crystal, space group, method, result, measured
RhInBr6, C2, hybrid DFT (HSE06), calculated smallest direct gap 3.04 eV; calculated electronic band gap E_g with SOC included 2.84 eV, -
SnAgLi2, F-43m, DFT (r2SCAN), elastic tensor component C11 65.0 GPa; elastic tensor component C12 45.7 GPa; elastic tensor component C44 48.4 GPa, -
alpha-zirconium disulfate, -, DFT (r2SCAN), average Bader volume of Zr 10.0 Å³; average Bader volume of S 3.3 Å³; average Bader volume of O 14.1 Å³, -
β-CdP2, P43212, hybrid DFT (HSE06), calculated smallest direct gap 2.30 eV; calculated electronic band gap E_g with SOC included 2.13 eV, "band gap = 2.02 eV (single crystal, 293 K)"